When K3BP2 (C2/c) is measured, the volume is 29.20 Å³/atom (diffraction). MACE-MPA-0+D3(BJ) (machine-learned potential) predicts that monoclinic K₃BP₂ (No. 15) has a volume per atom of 27.3 Å^3/atom.
Experimentally, unstrained ZnS (4-layer polytype, P63mc) has a volume of 19.81 Å³/atom (diffraction). SevenNet-l3i5 (machine-learned potential) gives 4H-ZnS (P63mc) (-1% uniaxial strain along [0001]) a volume per atom of 20.2 Å^3/atom.
DFT (PBEsol) gives cubic HgBe₃S₄ (No. 215) a mass per unit volume of 4.425 g cm⁻³, a mean nearest-neighbor separation of 2.184 Å, a lattice parameter a of 5.112 Å and an average distance from the Hg site to its 4 nearest neighbors of 2.446 Å.
DFT (PBEsol) gives tetragonal NiNb (No. 123) a calculated band gap of 0.00 eV.
PBEsol+DMFT gives trigonal PdCo₂Mn (No. 156) a largest screened d-shell local moment in the paramagnetic phase of 3.452 Bohr magnetons and a largest unscreened (instantaneous) d-shell local moment of 3.637 Bohr magnetons.
SOGGA predicts that tetragonal Au₈Rh (No. 139) (ε_[001] = -3%, uniaxial) has a calculated band gap of 0.00 eV.
r2SCAN meta-GGA gives Pt2Ge3Se5 (R-3m) (at 6 GPa) a volume per atom of 18.7 Å^3/atom.
SevenNet-l3i5 (machine-learned potential) predicts that NiAg2CuSn4 (C2/m) has an arithmetic mean of the Voigt and Reuss shear moduli of 16.11 GPa, a Hill-averaged Young's modulus of 44.52 GPa, a polycrystalline Poisson's ratio ν (Hill average) of 0.382, a polycrystalline longitudinal elastic wave velocity v_l of 3.260 km/s, a transverse sound velocity v_t of the polycrystalline aggregate of 1.426 km/s and a Θ_D (elastic) of 173.0 K.
SevenNet-l3i5 (machine-learned potential) predicts that rhombohedral BTl₃Al₃Sb₇ (No. 160) has an arithmetic mean of the Voigt and Reuss shear moduli of 9.44 GPa, a Hill-averaged Young's modulus of 26.31 GPa, an elastic constant C11 of 49.37 GPa, an elastic constant C12 of 32.39 GPa, an elastic constant C13 of 36.00 GPa and an elastic constant C33 of 71.34 GPa.
HSE12s predicts that Ca2Co2Cu (Immm) (spins up-up-down) (remark: doubtful: the run may have ended in a false, metastable or unconverged electronic or spin state) has a total magnetic moment per atom of 0.31 μ_B/atom.
DFT (PBEsol) predicts that monoclinic magnesium tin nitride (MgSnN₂) (No. 8) has a bulk modulus B_0 of 127 GPa.
HSE06 hybrid DFT predicts that Pd4In3Sn3 (P2/m) has a mean density of states in a window of roughly ±0.4 eV centred on E_F of 0.312 states/eV per atom.